Compound & Space group & measured & Functional & Result \\
\hline
GaAlSe$_3$ & R3c, rhombohedral & - & DFT-PBEsol & volume 20.8 Å³ per atom \\
Ti$_2$MoWGe$_4$Si$_4$ & C222, orthorhombic & - & optPBE-vdW & density of states within about 0.4 eV of the Fermi level 0.397 states/eV per atom \\
MgCdSeS & Pmm2, orthorhombic & - & PET-OMAD-S (machine-learned potential) & lowest optical phonon at the zone centre (negative if imaginary) 35.97 cm⁻¹ \\
AgInS$_2$ & P$\bar{4}$m2, tetragonal & AgInS2 (R-3m): volume 19.76 Å³/atom (diffraction) & DFT-r2SCAN & volume 24.6 Å³ per atom \\
LaAuAl & Imm2 & - & DFT-r2SCAN & resistivity at 300 K 44.9 μΩ cm \\
AuCu$_2$Zn & P4/mmm, tetragonal & - & rMS-RPBEl & volume 13.5 Å³ per atom \\
Hf$_2$RuCu & Fm$\bar{3}$m, cubic & - & DFT-HSE06 & density of states within about 0.2 eV of the Fermi level 0.503 states/eV per atom; mean Fermi velocity 4.156 10⁵ m/s \\
GeSnTeSe & Cm & - & vdW-DF-cx & formation energy -0.29 eV per atom \\